Calculated properties

r2SCAN meta-GGA gives AgIn4Ni in No. 123 a lowest optical phonon at the zone centre (negative if imaginary) of 71.33 cm⁻¹.
DSH+SOC predicts that AuCdKS2 in No. 13 has a calculated smallest direct gap of 4.127 eV.
r2SCAN meta-GGA gives In2Te in R-3m (at 8 GPa) a lattice constant a of 3.996 Å, a lattice constant c of 33.99 Å, a density of 7.572 g/cm³, a mean distance to the nearest neighbour of 2.970 Å, a shortest distance from In to its first shell of neighbours of 2.956 Å and a longest distance from In to its first shell of neighbours of 3.009 Å. In experiments on In2Te (phase not stated) at ambient pressure, the density is 6.47 g/cm³.
SG4 predicts that Al3Bi2GaP2 in No. 160 has a lowest optical phonon at the zone centre (negative if imaginary) of 24.40 cm⁻¹.
MACE-MPA-0 (machine-learned potential) predicts that BaMn2Sb2 in No. 139 (uniaxially strained by +1% along [100]) (remark: not the ground state) has an energy relative to the unstrained cell of 0.434 meV/atom and a uniaxial stress, positive in tension of 0.535 GPa.
MACE-MPA-0 (machine-learned potential) predicts that Ge3HfMg4O12 in No. 2 (remark: without LO-TO splitting) has a top optical phonon of 765 cm-1.
DFT (PBEsol) predicts that Cd3STe3Zn in No. 160 (+3% isotropic strain within the (11-20) plane) has a lowest optical phonon at the zone centre (negative if imaginary) of 25.98 cm⁻¹.
HSE06 hybrid DFT gives delafossite AgAlO2 in No. 166 a calculated band gap of 2.83 eV. In the lab, it shows a band gap of 3.2 eV (3-layer polytype, powder, diffuse reflectance).
DFT (PBEsol) gives Ca3Sc2Os in P4/mmm a volume of 27.4 Å³/atom.
Stillinger-Weber (force field) predicts that Cd5HgTe6 in No. 157 has a bulk modulus of 43 GPa.
r²SCAN+D3(BJ)-ATM predicts that O6PtSeSr in No. 149 (constrained to the SrPtWO6 lattice) has a calculated band gap of 2.21 eV.
HSE06 hybrid DFT gives AgCuHgSeSiTe3 in No. 1 (constrained to the NaAgHgSiSeTe3 lattice) a calculated smallest direct gap of 0.886 eV.